Simulation summary

ZrSnS₂Se₂, freestanding sheet / HSE03 / theoretical direct gap Eg,dir 1.456 eV
ordered Cd₀.₇₅Zn₀.₂₅S (P-43m) / DFT-LDA / bulk elastic modulus 73 GPa
LuSnAlC₂ (P-4m2) / optB88-vdW (remark: doubtful: it includes the strain energy of another functional's geometry) / ΔHf 0.86 eV/atom
CrTiWN₃ (P3m1) / DFT-LDA (remark: doubtful) / near-Fermi-level density of states (DOS, window half-width ≈ 0.4 eV) 0.760 states/eV per atom
Sn₂Sb₂Se₅ (Cm), [100] axis strained by -3%, remaining dimensions unchanged / DFT (PBE) / ΔE vs. the undeformed cell 5.328 meV/atom / tension-positive uniaxial stress -1.921 GPa
WGeSiO₆ (P2), 3 GPa / DFT-LDA / volume per atom 14.0 A^3/atom
BN (boron nitride), freestanding sheet, uniaxially strained by -1.2% along a shortest lattice vector / DFT (PBEsol) (remark: doubtful: it includes the strain energy of another functional's geometry) / ΔE vs. the undeformed cell 1.672 meV/atom
vacancy-ordered double perovskite Cs2SnCl6 (Fm-3m), -1% biaxial strain in the (001) plane / DFT (PBEsol) (remark: without LO-TO splitting) / highest Γ-point phonon frequency 283 cm^-1 [measured: unstrained Cs2SnCl6 (vacancy-ordered double perovskite, Fm-3m): highest zone-centre phonon = 308 cm⁻¹ (powder, Raman spectroscopy)]
ZrHfSiO6 (P2221), P2221 order with 100% unlike pairs / DFT (PBEsol) / theoretical density 3.513 g cm⁻³ / mean nearest-neighbor separation 1.767 Å / lattice constant a 5.984 Å / b-axis lattice constant 6.386 Å / cell parameter along the c axis 9.743 Å
ordered Ge₀.₀₆₂₅Si₀.₉₃₇₅ (Amm2), +1.5% biaxial strain in (010), no Poisson relaxation / revTPSS (remark: doubtful) / electron band mass 0.48 m_e
cubic aluminum phosphide / PW91 / harmonic mean of the directional hole effective masses 0.345 m_e
YV₂F₁₁ (I4/mcm) / DFT (r2SCAN) / maximum spin magnetic moment on a single atom 0.980 μ_B
CsKO (F-43m) / PBE+D3(BJ) / electron band mass 0.38 m_e
CaPb3 (Pm-3m) / DFT (PBEsol) / direction-averaged resistivity scaling figure of merit (ρ0λ) 21.42 10⁻¹⁶ Ω m² / Poisson's ratio (Voigt–Reuss–Hill average) 0.311 / longitudinal sound velocity vl (polycrystalline) 2.687 km/s / aggregate shear-wave velocity VS 1.407 km/s / Debye temperature ΘD from the average sound velocity 152.9 K
SrPbTiSnO6 (Pmm2), -3% biaxial strain in the (001) plane / DFT-LDA / harmonic mean of the directional hole effective masses 0.527 m_e / mean in-plane normal stress in the tension-positive convention -9.072 GPa
ScInSe3 (I-4m2) / PET-OMAD-S (machine-learned potential) / volume per atom 25.8 A^3/atom
Mn₆PtNiN₂ (P4/mmm), (001)-plane biaxial strain: -2.4% / r2SCAN+rVV10 / near-Fermi-level density of states (DOS, window half-width ≈ 0.2 eV) 1.141 states/eV per atom / ΔE vs. the undeformed cell 27.91 meV/atom / mean in-plane normal stress in the tension-positive convention -19.24 GPa
MnP-type PtGe (Pnma) / MS2 / near-Fermi-level density of states (DOS, window half-width ≈ 0.2 eV) 0.237 states/eV per atom
ordered Zr₀.₅Ti₀.₅Si₀.₅Ge₀.₅ (Pm) / r2SCAN+rVV10 / near-Fermi-level density of states (DOS, window half-width ≈ 0.2 eV) 0.245 states/eV per atom
Mo₃ReS₄Te₄ (Pm) / r2SCAN+D3(BJ) / volume per atom 21.3 A^3/atom
CoCu2Al3 (Fmm2), at 10 GPa / DFT (PBEsol) / relative change in volume ΔV/V0 -7.391 %
AuInSn₂ (P-3m1) / DFT (PBE) / elastic tensor component C13 32.38 GPa / elastic tensor component C33 37.90 GPa / elastic tensor component C44 12.95 GPa / Poisson's ratio (Voigt–Reuss–Hill average) 0.361 / longitudinal sound velocity vl (polycrystalline) 2.584 km/s / aggregate shear-wave velocity VS 1.204 km/s
MnCdCl4, sheet / DFT (PBEsol) / E_vac − E_CBM 4.40 eV
SnPtSe₄ (P-3m1), +0.5% [11-20] uniaxial strain / PBE+D3(BJ) / average lateral strain -0.228 %